Calculated properties

| Compound | Symmetry | Case | Theory | Remark | Result | experiment |
|---|---|---|---|---|---|---|
| PdPt₅Si₃ | C2, No. 5 | - | PET-OMat-S (machine-learned potential) | - | volume per atom 15.7 Å³/atom | - |
| KO₃Cl phase II(112̄0) slab | - | 17.1 Å thin film | PBEsol | - | calculated bandgap energy 5.11 eV | bulk KO3Cl (P21/m): band gap 8.0 eV (reflection and photoemission yield spectra) |
| SnSeTe(112̄0) slab | P3m1, No. 156 | 10.3 Å thin film | PBE | - | N(E) within ~0.2 eV of EF 0.446 states/eV per atom | - |
| ordered Mg₀.₅Zn₀.₅Se | P3m1, No. 156 | at a (0001) biaxial strain of -0.8% | PBE0@PBE | - | calculated maximum bandgap in the neighbourhood of the Fermi energy 3.534 eV; calculated E_gap (HOMO-LUMO) 3.534 eV | - |
| α-AlF3 | R-3c | neutral F vacancy, 32-atom cell, F-rich | SevenNet-l3i5+D3(BJ) (machine-learned potential) | - | energy of formation 6.70 eV | - |
| Cu₅Pd(100) slab | C2/m, No. 12 | 19.0 Å thin film | PBE | - | average nearest-neighbour interatomic distance 2.560 Å; slab thickness between the outermost nuclei 17.00 Å; shortest interatomic contact 2.519 Å | - |
| CuNi₂Co | Pmm2, No. 25 | - | MACE-MPA-0 (machine-learned potential) | - | Voigt–Reuss–Hill shear modulus 85.07 GPa; Young's modulus (Voigt–Reuss–Hill average) 221.0 GPa; ν_VRH 0.299; aggregate compressional wave velocity VP 5.776 km s⁻¹; polycrystalline transverse sound velocity 3.093 km s⁻¹; Debye characteristic temperature from elastic data 459.7 K | - |
| Ca₃BN₃ | P4/mmm, No. 123 | - | PET-OMat-S (machine-learned potential) | - | volume per atom 14.8 Å³/atom | volume 14.78 Å³/atom (diffraction) |
| ordered Al₀.₄In₀.₄Ga₀.₂As | Pm, No. 6 | - | SCAN | doubtful: it includes the strain energy of another functional's geometry | ΔH_mix relative to In₄GaAs₅ (R3m) and Al₄GaAs₅ (R3m) 6.536 meV/atom | - |
| ordered In₂Sc₀.₅Al₀.₅AsN₂ | P3m1, No. 156 | - | PBEsol | - | D_calc 5.734 g/cc; average nearest-neighbour interatomic distance 2.210 Å; a 3.608 Å; lattice parameter c 18.93 Å; mean nearest-neighbor distance dNN(N) 2.138 Å; mean nearest-neighbor distance dNN(As) 2.529 Å | - |
| V₂Cd₂O₇ | C2/m, No. 12 | - | PBE | - | E_f -1.97 eV/atom | - |
| Pt₃Gd | - | (111) film, thickness ≈ 9 Å | r2SCAN | - | N(E) within ~0.2 eV of EF 0.804 states/eV per atom; spin polarisation near the Fermi level 4.07 %; largest local magnetic moment (spin contribution) 7.034 μ_B | - |